| Formula | Space group | Case | Theory | Average volume per atom [Å^3/atom] | measured |
|---|---|---|---|---|---|
| In8TeSSe6 | #160 | biaxial ε∥ = -2%, (0001) plane | PBE+D3(BJ) | 29 | - |
| SnHf3O8 | #115 | P = 2 GPa | r2SCAN | 11 | - |
| FeBaNaF6 | #163 | - | PBE+U | 17 | - |
| Al3AgNi | #156 | biaxial ε∥ = +3.6%, (0001) plane | PET-OMAD-S (machine-learned potential) | 16 | - |
| Co3Fe | #65 | biaxial ε∥ = +1.2%, (001) plane | MACE-MPA-0 (machine-learned potential) | 11 | - |
| antifluorite PtK2Br6 | - | - | PET-OMat-S (machine-learned potential) | 33 | volume = 30.80 Å³/atom (diffraction) |
| fluorite-type NiSi2 | - | biaxial ε∥ = +1.5%, (111) plane | GFN1-xTB (tight binding) | 15 | unstrained NiSi2 (Fm-3m): volume = 13.17 Å³/atom (diffraction) |
| Zn3S2Se | Cm | - | Stillinger-Weber (force field) | 21 | - |
| Fe2Co6NiSi3 | I4/mmm | -1% uniaxial strain along [100] | MACE-MPA-0 (machine-learned potential) | 11 | - |
| SnSiO4 | #5 | biaxial ε∥ = +1.2%, (010) plane | MACE-MPA-0+D3(BJ) (machine-learned potential) | 18 | - |
| SnTiPb2O6 | #99 | - | PBEsol | 13 | - |
| Hf3S4Se2 | Cm | -1% biaxial strain in the (010) plane | PBE+D3(BJ) | 22 | - |
| chalcopyrite CuGaTe2 | I-42d | - | PET-MAD-S 1.6 (machine-learned potential) | 27 | - |
| MoHfN2 | #187 | P = 6 GPa | MACE-MPA-0 (machine-learned potential) | 11 | - |
| Au2BrCl | #109 | - | SevenNet-0+D3(BJ) (machine-learned potential) | 27 | - |
| Pt2CoFe2Mn | #10 | - | PET-OMat-S (machine-learned potential) | 14 | - |
| MoWO6 | #85 | - | PBE | 14 | - |
| Zn2STe | #160 | biaxial ε∥ = +0.8%, (0001) plane | PBEsol | 24 | - |
| ZnCdAl | P4mm | -3% uniaxial strain along [110] | PET-OMat-S (machine-learned potential) | 19 | - |
| TiO2 | #137 | - | PET-MAD-S 1.6 (machine-learned potential) | 10 | TiO2 (P42/mnm): volume = 10.41 Å³/atom (diffraction) |
| rocksalt LiBr | #225 | - | MACE-MPA-0 (machine-learned potential) | 21 | volume = 20.81 Å³/atom (diffraction) |
| Al8Mn4Lu | #139 | - | SevenNet-0 (machine-learned potential) | 15 | - |
| SnSc2PbO6 | #123 | - | r2SCAN | 13 | - |
| Sn2CGe | #115 | P = 2 GPa | r2SCAN | 21 | - |